Within LDA, LaYBi2Se4 [P4/mmm] is found to have a volume of 26.5 Å³/atom.
A (100) slab of Hg₄Te₅Zn [Imm2] (6.7-Å-thick slab) was studied in optB88-vdW, where its ionization energy equals 5.04 eV.
Within HSE06@PBE, alpha-quartz GeO2 [P3221] is found to have a calculated widest gap near the Fermi level of 5.466 eV and a calculated gap between filled and empty levels of 5.466 eV. In the lab, GeO2 (P3221) shows a band gap of 6.6 eV (hexagonal, quartz type).
A two-dimensional crystal of CrSiTe₃ [R-3] (2L) was studied in PBE+D3(BJ), where its ionization energy equals 4.90 eV.
A neutral missing Sn atom in GeO₄Sn [Cmmm] (periodic cell with 24 atoms) was studied in HSE06 (remark: doubtful), where its calculated widest gap near the Fermi level equals 1.422 eV.
A two-dimensional crystal of 1T-S₂Sn (layer number N = 1) was studied in PBE+D3, where its mean electron effective mass equals 0.37 m_e.
Cs2SiCl6 [Fm-3m] was studied in PBEsol, where its formation energy equals -1.66 eV/atom.
O-site N in rutile HfO₂ (1 in every 16 substituted) was studied in HSE06@PBE, where its calculated widest gap near the Fermi level equals 2.589 eV, its calculated gap between filled and empty levels equals 2.493 eV, its net spin moment of the cell equals 1 μB and its largest spin moment on one atom equals 0.262 μB. Experiment gives undoped HfO2 (P21/c) a band gap of 5.9 eV.
Within PBE, a (110) slab of O₂Ti(B) [C2/m] (3.6-Å-thick slab) is found to have a mean distance to the nearest neighbour of 1.820 Å, a distance between the film's outermost nuclei of 2.937 Å and a shortest distance between two atoms of 1.787 Å.
Within rev-vdW-DF2, a two-dimensional crystal of 1T-SSeTi [P3m1] (4L) (remark: doubtful) is found to have a work function of 5.70 eV.
Within PBEsol, the (100) surface of Nb5V2 [C2/m] (4.6 Å film) is found to have a density of states within about 0.2 eV of the Fermi level of 1.090 states/eV per atom.
Within PBEsol, a (11-20) slab of HfMoN₂ [P-6m2] (7.3-Å-thick slab) is found to have a density of states within about 0.2 eV of the Fermi level of 0.551 states/eV per atom.
The (100) surface of TaVN2 [Imm2] (7.1 Å film) was studied in PBE, where its surface energy equals 3.23 J/m2.
L12 Cu₃Pd [Pm-3m] was studied in PBE, where its formation energy equals -0.10 eV/atom.
NaScAg2P2 [P-62m] was studied in PET-MAD-S 1.6 (machine-learned potential), where its elastic constant C44 equals 34.32 GPa, its highest zone-centre vibration of the computed cell equals 295.2 cm⁻¹, its Poisson's ratio (Hill average) equals 0.276, its longitudinal speed of sound in a polycrystal equals 4.731 km/s, its transverse speed of sound in a polycrystal equals 2.630 km/s and its elastic Debye temperature equals 330.9 K.
A (100) slab of rutile O₂Sn (4.8-Å-thick slab) was studied in LDA, where its ionization energy equals 8.42 eV. In experiments on O2Sn (P42/mnm), the ionisation energy is 7.9 eV (valence band maximum relative to vacuum).
Within r2SCAN, a (11-20) slab of AlCuTe₂ [R-3m] (5.9-Å-thick slab) is found to have a work function of 4.54 eV.
Co₂Cu [P-3m1] was studied in PBEsol, where its density of states within about 0.2 eV of the Fermi level equals 0.733 states/eV per atom, its mean Fermi velocity equals 3.778 10⁵ m/s, its spin polarisation near the Fermi level equals -53.69 %, its largest spin moment on one atom equals 1.621 μB, its shear modulus (Hill average) equals 92.82 GPa and its Young's modulus (Hill average) equals 241.1 GPa.
The (110) surface of LiZnP [F-43m] (18.3 Å film) was studied in PBE+D3(BJ), where its ionization energy equals 4.12 eV.
Te-site Sb (site 4 of 5) in Se₃Te₅W₄ [Pm] (20% Sb-doped) was studied in r2SCAN+rVV10, where its density of states within about 0.4 eV of the Fermi level equals 0.336 states/eV per atom.
A (110) slab of cubic AlAs (10.0-Å-thick slab) was studied in PBEsol, where its electron affinity equals 4.56 eV. Experiment gives AlAs (F-43m) an electron affinity of 3.5 eV (approximate value).
A (11-20) slab of CuPt-ordered AsGa₂P (5.9-Å-thick slab) was studied in PBE, where its surface energy equals 0.68 J/m2.
Within HSE06, a film, in (11-20) orientation, of InN₂Sc (t_film ≈ 8 Å, surface ∥ parent {110}_cubic, outermost N → Sb) (remark: doubtful: this k-mesh is coarse for a metal) is found to have a work function of 4.05 eV.
B1 CdSe was studied in PBE+D3(BJ) (remark: doubtful), where its density of states within about 0.2 eV of the Fermi level equals 0.174 states/eV per atom.